Calculated properties

tetragonal CuInH₂O₂ (space group P4̄m2) by DFT-PBE (remark: doubtful) -> density of states within about 0.2 eV of the Fermi level 0.111 states/eV per atom
trigonal cadmium bismuth telluride (Cd₂Bi₂Te₅) (space group P3̄m1), +1.5% axial strain in the [11̄00] direction by DFT (LDA) (remark: doubtful) -> density of states within about 0.2 eV of the Fermi level 0.096 states/eV per atom
hexagonal zirconium tantalum nitride (ZrTaN₂) (space group P6̄m2), using the ZrMoN₂ cell parameters by revPBE -> density of states within about 0.2 eV of the Fermi level 0.449 states/eV per atom, mean Fermi velocity 6.213 10⁵ m/s
tetragonal NbTiCN (space group P4/mmm) by rev-vdW-DF2 -> density of states within about 0.2 eV of the Fermi level 0.377 states/eV per atom, mean Fermi velocity 7.318 10⁵ m/s
monoclinic Si₅C₃ (space group Pm), +1% axial strain in the [100] direction by rSCAN -> density of states within about 0.2 eV of the Fermi level 0.124 states/eV per atom
orthorhombic Nb₄CN₃ (space group Pmm2), at 12 gigapascals by DFT-PBEsol -> density of states within about 0.2 eV of the Fermi level 0.369 states/eV per atom
trigonal Si₂CGe (space group P3m1) by DFT-r2SCAN -> density of states within about 0.2 eV of the Fermi level 0.213 states/eV per atom
AlAg (space group C2/m), +1% biaxial strain in the (100) plane by DFT-PBEsol -> density of states within about 0.2 eV of the Fermi level 0.371 states/eV per atom, mean Fermi velocity 9.393 10⁵ m/s
tetragonal platinum mercury phosphide (Pt₅HgP) (space group P4/mmm) by optB88-vdW -> density of states within about 0.2 eV of the Fermi level 0.442 states/eV per atom
WC-type NbN (space group P-6m2) by PBE+D3(BJ)-ATM -> density of states within about 0.2 eV of the Fermi level 0.114 states/eV per atom, shear modulus (Hill average) 221.3 GPa, Young's modulus (Hill average) 542.4 GPa, elastic constant C11 584.8 GPa, elastic constant C12 220.5 GPa, elastic constant C13 141.5 GPa; vs experimental value: NbN (hexagonal epsilon, P63/mmc): shear modulus 201 GPa (ceramic, 300 K, ultrasonic measurements); NbN (hexagonal): Young's modulus 480 GPa
trigonal zirconium tungsten molybdenum nitride (ZrW₂MoN₄) (space group P3m1) by DFT-PBEsol -> density of states within about 0.2 eV of the Fermi level 0.359 states/eV per atom
iron selenide (FeSe), nanosheet, biaxial in-plane strain ε = +1% by DFT (LDA) (remark: doubtful) -> density of states within about 0.2 eV of the Fermi level 0.664 states/eV per atom, energy relative to the unstrained cell 2.002 meV/atom, mean in-plane stress, positive in tension 0.873 N/m
ZrTiPTe₂, nanosheet, uniaxially strained in-plane by +4.8%, normal to a shortest lattice vector by DFT-PBE -> density of states within about 0.2 eV of the Fermi level 0.461 states/eV per atom, energy relative to the unstrained cell 17.20 meV/atom, uniaxial stress, positive in tension 4.671 N/m
orthorhombic indium gallium antimonide (InGaSb₂) (space group Pmmn) by DFT-PBE -> density of states within about 0.2 eV of the Fermi level 0.400 states/eV per atom
orthorhombic PtSn₄ intermetallic (space group Ccce), (001) plane strained biaxially by +1% by DFT-PBEsol -> density of states within about 0.2 eV of the Fermi level 0.341 states/eV per atom, mean in-plane stress, positive in tension 1.238 GPa
AgCuIn4 (space group I422), +1% uniaxial strain along [001] by r2SCAN+D3(BJ) -> density of states within about 0.2 eV of the Fermi level 0.367 states/eV per atom, energy relative to the unstrained cell 0.387 meV/atom, uniaxial stress, positive in tension 0.501 GPa
CdI2-type NiTe₂ by WC -> density of states within about 0.2 eV of the Fermi level 0.558 states/eV per atom
orthorhombic barium zirconium germanide (BaZrGe₂) (space group Pmn2₁) by WC -> density of states within about 0.2 eV of the Fermi level 0.605 states/eV per atom
γ′-AlNi₃ (space group Pm3̄m) by DFT-r2SCAN -> density of states within about 0.2 eV of the Fermi level 0.578 states/eV per atom, mean Fermi velocity 3.186 10⁵ m/s, spin polarisation near the Fermi level -62.43 %, largest spin moment on one atom 0.325 μB; vs experimental value: ordered moment 0.075 μB (cubic Cu3Au type (L1_2), for Ni, magnetisation)
orthorhombic titanium vanadium silicide (Ti₃VSi₄) (space group Pmmm) by DFT-PBEsol -> density of states within about 0.2 eV of the Fermi level 0.650 states/eV per atom
tetragonal manganese cadmium zinc oxide (Mn₂CdZnO₄) (space group P4/mmm), using the Mg₂CdZnO₄ cell parameters by DFT (LDA) -> density of states within about 0.2 eV of the Fermi level 0.234 states/eV per atom, spin polarisation near the Fermi level 47.24 %, largest spin moment on one atom 4.244 μB
tetragonal GaBiO₂Te (space group I4mm) by AM05 -> density of states within about 0.2 eV of the Fermi level 0.189 states/eV per atom
trigonal PtNiAl₃ intermetallic (space group P3m1) by WC -> density of states within about 0.2 eV of the Fermi level 0.210 states/eV per atom
trigonal ruthenium cobalt platinum silicide (RuCoPtSi₆) (space group P3m1), using the RuCoNiSi₆ cell parameters by DFT-PBE -> density of states within about 0.2 eV of the Fermi level 0.327 states/eV per atom
orthorhombic Si₄C₃Ge (space group Amm2), +2.4% axial strain in the [010] direction by optB88-vdW -> density of states within about 0.2 eV of the Fermi level 0.102 states/eV per atom
anti-CdI2-type Ta₂C, at 10 gigapascals by DFT-PBEsol -> density of states within about 0.2 eV of the Fermi level 0.233 states/eV per atom
trigonal TiBa₂SbS₆ (space group P3̄m1) by WC -> density of states within about 0.2 eV of the Fermi level 0.165 states/eV per atom
tetragonal cobalt platinum palladium silicide (Co₂PtPdSi₂) (space group P4̄m2), +3% axial strain in the [001] direction by WC -> density of states within about 0.2 eV of the Fermi level 0.542 states/eV per atom
GeIn₂STe₃, nanosheet by RPBE -> density of states within about 0.2 eV of the Fermi level 0.271 states/eV per atom
SrCaNi4As4 (space group C2/m) by rSCAN -> density of states within about 0.2 eV of the Fermi level 0.485 states/eV per atom
orthorhombic zirconium vanadium palladium silicide (Zr₂VPd₃Si₃) (space group Amm2) by RPBE -> density of states within about 0.2 eV of the Fermi level 0.472 states/eV per atom, spin polarisation near the Fermi level 17.06 %, largest spin moment on one atom 0.943 μB
orthorhombic Hf₂CTa (space group Imm2) by DFT-r2SCAN -> density of states within about 0.2 eV of the Fermi level 0.761 states/eV per atom, mean Fermi velocity 2.763 10⁵ m/s